Q: What does PET-OMAD-S (machine-learned potential) give for HfNb3N4 (hafnium niobium nitride) (space group P-6m2) (remark: without LO-TO splitting)?
A: The highest phonon wavenumber at q = 0 (without LO–TO splitting) is 638 cm-1.

Q: What does PET-MAD-S 1.6+D3(BJ) (machine-learned potential) give for Mo4Se5S3 (space group Cm)?
A: The atomic volume is 19.7 Å³ per atom.

Q: What does DFT-PBE give for Cu2ScAlO4 (copper scandium aluminum oxide) (space group C2/m)?
A: The CBM effective mass is 0.63 m₀.

Task: estimate the RPBE result for the Co-Pd compound CoPd (space group P3m1).
Answer: magnetization M 1.09 μB per atom
In the lab, CoPd (alloy, Fm-3m) shows a saturation moment per atom of 1.165 μB (magnetic induction).